Computed values

According to WC, rhombohedral InScZnO4 [No. 160] ((0001)-plane biaxial strain: +1%) has a volume of 12.8 Å3/atom.

At the SevenNet-0 (machine-learned potential) level, orthorhombic Sc4P3S [No. 65] shows a volume of 18.6 Å3/atom.

According to GGA-PBEsol, tetragonal Cu3Sc3SiSe8 [No. 81] has a volume of 23.8 Å3/atom.

At the GGA-PBEsol level, orthorhombic Pb3SnS3Te [No. 38] shows a volume of 27.0 Å3/atom.

At the r²SCAN level, trigonal Co3Ag6Sn2Bi [No. 156] shows a volume of 17.8 Å3/atom.

According to PET-OMat-S (machine-learned potential), monoclinic Ag3P11 [No. 8] ((100)-plane biaxial strain: +2%) has a volume of 21.4 Å3/atom. As measured, unstrained Ag3P11 (Cm) has a volume of 20.31 Å³/atom (diffraction).

At the HSE06+D3(BJ) level, C10H6Cl2N2O4 [P-1] (+1% biaxial strain in the (001) plane) (remark: doubtful: the cell isn't fully relaxed) shows a volume of 12.0 Å3/atom. As measured, unstrained C10H6Cl2N2O4 (P-1) has a volume of 12.24 Å³/atom (250 K, diffraction).

According to LDA, monoclinic Ge2H8N2 [No. 14] (2 GPa) has a volume of 8.7 Å3/atom.